| compound | space group | case | functional | volume per atom [Å³ per atom] | measured |
|---|---|---|---|---|---|
| fcc Ti | - | - | DFT-PBE | 17.4 | Ti (P63/mmc): volume = 17.64 Å³/atom (diffraction) |
| L12 Ni3Fe | - | - | WC | 10.6 | volume = 11.14 Å³/atom (diffraction) |
| 6H-CdI2 | P3m1, no. 156 | - | PBE+D3(BJ) | 35.4 | CdI2 (R-3m): volume = 35.47 Å³/atom (diffraction) |
| ordered Cd0.5Zn0.5S | P3m1, no. 156 | - | DFT-PBE | 23.0 | - |
| Nb3NiZn | I4mm, no. 107 | [100] axis strained uniaxially by +0.8% | PET-OMAD-S (machine-learned potential) | 15.4 | - |
| ordered CsGeCl1.5Br1.5 | Cm, no. 8 | at 0.5 gigapascals | DFT-PBEsol | 31.0 | - |
| GeSiO4 | Cmmm | +2% uniaxial strain along [010] | rigid-ion Morse (force field) | 9.0 | - |
| NiO | Fm-3m, no. 225 | biaxial ε_∥ = -2%, (110) plane | rigid-ion Morse (force field) | 9.0 | unstrained NiO (Fm-3m): volume = 9.12 Å³/atom (diffraction) |
| ordered Ba0.5Sr0.5TiO3 | I4mm, no. 107 | biaxial ε_∥ = +1%, (100) plane | PET-OMat-S (machine-learned potential) | 13.1 | - |
| AgNiHfF7 | Cmcm, no. 63 | - | PBE+U | 14.0 | - |
| TlTi5S8 | C2/m, no. 12 | biaxial ε_∥ = +1.2%, (001) plane | DFT-r2SCAN | 19.0 | - |
| Co3Ni4Ge4 | P3m1, no. 156 | - | DFT-PBEsol | 11.9 | - |
| ZnSnN2 | P3m1, no. 156 | - | PBE+D3(BJ) | 13.6 | - |
| BaHfInSi2 | Cmmm | - | DFT-PBE | 24.5 | - |
| InGaO3 | R-3, no. 148 | - | PET-OMAD-S (machine-learned potential) | 11.2 | InGaO3 (P63/mmc): volume = 11.42 Å³/atom (diffraction) |
| Pt2NiSi6 | P-3m1 | - | DFT (LDA) | 14.9 | - |